Calculated properties

Na2AgNiO4 in P2/m was studied in r2SCAN+U, where its μ$_{0M}$ equals 0.13 T.
Cs3PaPu2Se6 in C2/m was studied in r2SCAN+rVV10, where its μ$_{0M}$ equals 0.35 T and its P(E$_F$) equals 100 %.
Within r2SCAN+U+rVV10, trigonal VLiCsCl$_6$ in P312 is found to have a μ$_{0M}$ of 0.044 T.
Within DFT-r2SCAN, SrAg2CuF6 in P21/c is found to have a μ$_{0M}$ of 0.079 T.
Zr3FeRh2 in P4/mmm was studied in DFT-r2SCAN, where its μ$_{0M}$ equals 0.12 T and its P(E$_F$) equals 18 %.
NiTi3S6 in P-31c was studied in DFT-r2SCAN, where its μ$_{0M}$ equals 0.019 T and its P(E$_F$) equals -56 %.
Within DFT-r2SCAN, tetragonal EuLaH$_5$ in I4$_1$md is found to have a μ$_{0M}$ of 0.93 T and a P(E$_F$) of 87 %.
Within DFT-r2SCAN, NaLi4Ag3F12 in Im-3 is found to have a μ$_{0M}$ of 0.11 T and a P(E$_F$) of 100 %.
tetragonal TlGdCu2F8 in I422, No. 97 was studied in r2SCAN+U, where its μ$_{0M}$ equals 0.60 T.
Within r2SCAN+rVV10, cubic RuZr$_6$Cl$_{15}$ in Im-3m is found to have a μ$_{0M}$ of 0.021 T and a P(E$_F$) of -88 %.
Within r2SCAN+U, trigonal CsPuAs$_2$O$_8$ in P-3 is found to have a μ$_{0M}$ of 0.16 T.
Within r2SCAN+U+rVV10, rhombohedral FeHg$_3$O$_2$F$_6$ in R-3m is found to have a μ$_{0M}$ of 0.41 T and a P(E$_F$) of 2 %.
monoclinic CeAgNa$_2$Br$_6$ in C2 was studied in r2SCAN+U, where its μ$_{0M}$ equals 0.037 T.
Within DFT-r2SCAN, tetragonal Ag$_4$Mg$_5$Sc in P4/mmm is found to have a μ$_{0M}$ of 0.033 T and a P(E$_F$) of 19 %.
CrMn2Ni in P4/mmm was studied in DFT-r2SCAN, where its μ$_{0M}$ equals 1.20 T and its P(E$_F$) equals -11 %.
monoclinic RhCuLa$_2$O$_6$ in P2$_1$/m was studied in r2SCAN+U, where its μ$_{0M}$ equals 0.094 T and its P(E$_F$) equals -100 %.
rhombohedral Pu$_3$Na$_4$AsS$_8$ in R-3m was studied in DFT-r2SCAN, where its μ$_{0M}$ equals 0.48 T.
Within r2SCAN+U, trigonal UBaRbBr$_6$ in P-31c is found to have a μ$_{0M}$ of 0.088 T.
Within r2SCAN+U, tetragonal PuAg$_2$Cl$_6$ in P4$_2$/mnm is found to have a μ$_{0M}$ of 0.19 T.
Within DFT-r2SCAN, tetragonal PtNi in P4/nmm is found to have a μ$_{0M}$ of 0.46 T and a P(E$_F$) of -53 %. When Ni0.5Pt0.5 (alloy, Fm-3m) is measured, the saturation moment per atom is 0.22 μB (average moment per atom).
cubic MnMoWV in F-43m was studied in DFT-r2SCAN, where its μ$_{0M}$ equals 0.11 T and its P(E$_F$) equals 23 %.
Within DFT-r2SCAN, RbMo2PoO8 in C2/c is found to have a μ$_{0M}$ of 0.072 T and a P(E$_F$) of 95 %.
triclinic Li$_2$MnCr$_2$Ti$_2$P$_6$O$_{24}$ in P-1 was studied in r2SCAN+U, where its μ$_{0M}$ equals 0.026 T.
monoclinic PuAc$_2$Rb$_3$Se$_6$ in C2/m was studied in r2SCAN+rVV10, where its μ$_{0M}$ equals 0.14 T.
Within DFT-r2SCAN, Mg2Ni7 in C2/m is found to have a μ$_{0M}$ of 0.34 T and a P(E$_F$) of -56 %.
Within r2SCAN+rVV10, monoclinic VNp$_2$Rb$_3$S$_6$ in C2/m is found to have a μ$_{0M}$ of 0.37 T.
Within DFT-r2SCAN, cubic ZnNiCoGe in F-43m is found to have a μ$_{0M}$ of 0.35 T and a P(E$_F$) of 18 %.
Within r2SCAN+rVV10, monoclinic ZrNp$_2$Rb$_2$S$_6$ in C2/m is found to have a μ$_{0M}$ of 0.29 T.
FeP3 in Im-3 was studied in DFT-r2SCAN, where its μ$_{0M}$ equals 0.18 T and its P(E$_F$) equals -64 %.
Within r2SCAN+U+rVV10, trigonal MnLiK$_2$Cl$_6$ in P-3m1 is found to have a μ$_{0M}$ of 0.20 T and a P(E$_F$) of 100 %.
Within r2SCAN+U, monoclinic Pb$_3$Cu$_3$P$_4$O$_{16}$ in C2/c is found to have a μ$_{0M}$ of 0.033 T.
Within r2SCAN+U, monoclinic NiBaLiF$_6$ in Cc is found to have a μ$_{0M}$ of 0.090 T.